Simulation summary

Formula, Space group, System, lab value, Functional, Volume [Å³/atom]
cubic In2Ge2O7, -, -, In2Ge2O7 (C2/m): volume = 12.54 Å³/atom (diffraction), PET-OMat-S (machine-learned potential), 11.0
Mo2WZr3N6, P3m1, pressure: 5 GPa, -, PET-MAD-S 1.6 (machine-learned potential), 11.0
L21 AlCo2V, -, -, -, SevenNet-l3i5 (machine-learned potential), 11.9
AgNa3O, Pm-3m, -, -, r²SCAN, 19.3
Cu10Hg2Sb4S13, I-42m, +2% biaxial strain in the (001) plane, -, PBEsol, 19.7
VSi4C5, R3m, -, -, PET-OMat-S (machine-learned potential), 10.7
GePb7C7Sn, P3m1, -, -, MACE-MPA-0 (machine-learned potential), 20.0
AlCa3, Fm-3m, -, -, PBEsol, 30.1
ordered AlP0.25As0.75, Cm, (001) plane strained biaxially by -0.75%, -, MACE-MPA-0+D3(BJ) (machine-learned potential), 22.0
Sr2MgReS6, Fm-3m, started as Fm-3m, -, r²SCAN, 22.1
Pb3ZrTi2O9, Pm, -0.5% uniaxial strain along [010], -, MACE-MPA-0+D3(BJ) (machine-learned potential), 13.6
GaAlPSb, Pmm2, -2% biaxial strain in the (010) plane, -, LDA, 23.1
NbWAs2P2, Cm, -3% uniaxial strain along [001], -, r²SCAN, 16.4
Hf2CN, C2, -, -, PBE, 12.2
Al3BN4, P3m1, pressure: 4 GPa, -, PBE, 9.4
Al2Co2Ti3, C2/m, -, -, MACE-MPA-0 (machine-learned potential), 14.3